Simulation summary

When wurtzite boron monophosphide in P63mc ((11-20) in-plane biaxial strain of +2.25%) is calculated with WC, the volume per atom is 12.3 Å3/atom. In experiments on unstrained BP (F-43m), the volume is 11.68 Å³/atom (diffraction).
We ran GGA-PBEsol on AgTaCl6 in R-3 and found that its c33 is 39.95 GPa, its c44 is 9.72 GPa, its Poisson's ratio (Voigt–Reuss–Hill average) is 0.270, its longitudinal wave speed c_L in a polycrystal is 2.637 km/s, its transverse elastic wave velocity in the polycrystal is 1.480 km/s and its Debye temperature from elastic wave velocities is 169.7 K.
We ran HSE06 hybrid DFT on Mo2AlSb3 in P-4m2 and found that its mean density of states in a window of roughly ±0.2 eV centred on E_F is 0.207 states/eV per atom, its spin polarization near E_F is 39.78 % and its maximum spin magnetic moment on a single atom is 0.861 μ_B.
We ran r2SCAN meta-GGA on Ta8ZrNb3 in C2/m and found that its mean density of states in a window of roughly ±0.4 eV centred on E_F is 1.339 states/eV per atom, its Voigt–Reuss–Hill shear modulus is 46.41 GPa, its E_Hill is 128.2 GPa, its highest zone-center phonon frequency of the computed cell is 188.2 cm⁻¹, its mixing enthalpy with respect to I4/mmm Ta2Nb and I4/mmm Ta2Zr is 18.04 meV/atom and its Poisson's ratio (Voigt–Reuss–Hill average) is 0.381.
When YTiB4 in Pmmm is calculated with MS-B86bl (remark: doubtful: it includes the strain energy of another functional's geometry), the mixing enthalpy with respect to P6/mmm YB2 and P6/mmm TiB2 is 92.74 meV/atom.
When Ni2HfGe2 in I4/mmm is calculated with GGA-PBEsol, the basal-plane ρλ is 12.77 10⁻¹⁶ Ω m², the ρλ along the c-axis is 7.690 10⁻¹⁶ Ω m², the Poisson's ratio (Voigt–Reuss–Hill average) is 0.355, the longitudinal wave speed c_L in a polycrystal is 4.853 km/s, the transverse elastic wave velocity in the polycrystal is 2.303 km/s and the Debye temperature from elastic wave velocities is 317.9 K.
When Ta3AlB8 in P6/mmm is calculated with OFR2, the ΔH_f is -0.48 eV per atom.
We ran BLYP on D019 Fe3Sn in P63/mmc (+1% uniaxial strain along [1-100]) and found that its mean density of states in a window of roughly ±0.2 eV centred on E_F is 0.615 states/eV per atom, its spin polarization near E_F is -9.23 % and its maximum spin magnetic moment on a single atom is 2.392 μ_B. As measured, unstrained Fe3Sn (D0_19, P63/mmc) has an ordered moment of 2.27 μB (for Fe, 77 K).
When Co2Sn2Ge in P-3m1 is calculated with TPSS (remark: doubtful: it includes the strain energy of another functional's geometry), the ΔH_f is -0.06 eV per atom.
We ran r2SCAN meta-GGA on CaAg2SiS4 in I222 and found that its low-frequency dielectric constant is 14.4.
We ran HSE06 hybrid DFT on Z-phase TaCrN in P4/nmm and found that its mean density of states in a window of roughly ±0.2 eV centred on E_F is 0.271 states/eV per atom.
When MgCdZn2O4 in Cmmm (+1.5% shear strain between [010] and [001]) is calculated with r2SCAN meta-GGA, the total energy per atom referenced to zero strain is 0.061 meV/atom and the σ_shear is 0.308 GPa.
When ZrPt5 in Cmmm is calculated with r2SCAN meta-GGA, the calculated band-gap energy is 0.00 eV.
We ran GGA-PBEsol on Rb2LaBiTe4 in P2/m and found that its volume per atom is 38.8 Å3/atom.
We ran GGA-PBEsol on V2Ru in P-3m1 and found that its volume per atom is 13.0 Å3/atom.
When MgGa2SiN4 in I-42m ((001) in-plane biaxial strain of -1.5%) is calculated with HSE06 hybrid DFT, the calculated minimum direct band gap is 4.513 eV.
We ran sX-LDA on CdBe7S5Se3 in P3m1 and found that its calculated minimum direct band gap is 2.514 eV.
We ran r2SCAN meta-GGA on NaSr2SbO in P4/mmm and found that its volume per atom is 24.7 Å3/atom.
We ran GGA-PBEsol on SrPdH6 in R-3m (-0.75% [0001] uniaxial strain) and found that its volume per atom is 9.8 Å3/atom.
We ran r2SCAN meta-GGA on Co2RhAl in P4/mmm and found that its lowest optical phonon frequency at Γ (imaginary shown as negative) is 172.9 cm⁻¹.
We ran r2SCAN meta-GGA on Zr2VFe3 in R-3m (at a pressure of 8 GPa) (remark: doubtful) and found that its cell parameter a is 5.002 Å, its lattice parameter c is 12.03 Å, its crystallographic density D_x is 7.663 g/cm³, its avg. NN distance r_NN is 2.613 Å, its shortest center-to-vertex distance in the Fe coordination polyhedron is 2.471 Å and its distance from Fe to its farthest first-shell neighbor is 2.915 Å.
We ran MACE-MPA-0 (machine-learned potential) on Re5Ga in Cmmm and found that its ΔH_f is 0.15 eV per atom.
When Ca4Al3GaO10 in C2/m is calculated with GGA-PBEsol, the Voigt–Reuss–Hill shear modulus is 67.07 GPa, the E_Hill is 172.9 GPa, the highest zone-center phonon frequency of the computed cell is 795.7 cm⁻¹, the mixing enthalpy with respect to Fmmm Ca2Al2O5 and Fmmm Ca2Ga2O5 is 9.251 meV/atom, the Poisson's ratio (Voigt–Reuss–Hill average) is 0.289 and the longitudinal wave speed c_L in a polycrystal is 7.773 km/s.
We ran r2SCAN meta-GGA on Cs2Ag2ZrS3Se in P1 and found that its K_0 is 24 GPa.